Computed values

Compound  Symmetry  System  Functional  Calculated band gap [eV]  expt.
TiHf2GeO8  P2, monoclinic  -0.75% uniaxial strain along [001]  GGA-PBE  2.96  -
lithium niobite (NbLiO2)  -  -1% biaxial strain in the (0001) plane  GGA-PBE  1.70  -
PbGeO2  P4/nmm, tetragonal  -  rev-vdW-DF2  1.24  -
ordered MoS0.25Se1.75  Pm, monoclinic  +2.4% uniaxial strain along [100], other dimensions held  r2SCAN+rVV10  0.77  -
SnMgSSe  R3m, rhombohedral  -  HSE  0.88  -
ordered BaSe0.5S0.5  P4/mmm, tetragonal  +2.4% biaxial strain in the (001) plane  B3PW91  3.38  -
WSSe  P-6m2, hexagonal  at 1 GPa  HSE06@PBE  1.24  WSSe (P3m1): optical gap = 1.84 eV (film, 1 layer, photoluminescence band centre)
Cd3S2Se  P3m1, trigonal  -  DFT-LDA  0.58  -
Hf2SrBaO6  Fm-3m, cubic  -  r2SCAN0  6.21  -
NaLiTaNbO6  R3  +1% uniaxial strain along [1-100]  PBE0@PBE  5.73  -
Co4V3TiSi4  Pm, monoclinic  -1.6% uniaxial strain along [100]  revTPSS  0.00  -
Zn2GeTe3  P3m1, trigonal  -  HSE06@PBE  1.26  -
Ga2InYO6  P-3m1, trigonal  -  HSE  3.57  -
ordered ZnS0.5Te0.5  R3m, rhombohedral  -  PBEsol+D3  0.27  ZnS0.5Te0.5 (alloy): band gap = 2.36 eV
TiCaCl5  C2/c, monoclinic  +1.5% uniaxial strain along [001], other dimensions held  GGA-PBEsol  0.00  -
HfBaS3  P3m1, trigonal  -  HSE06@PBE  2.41  -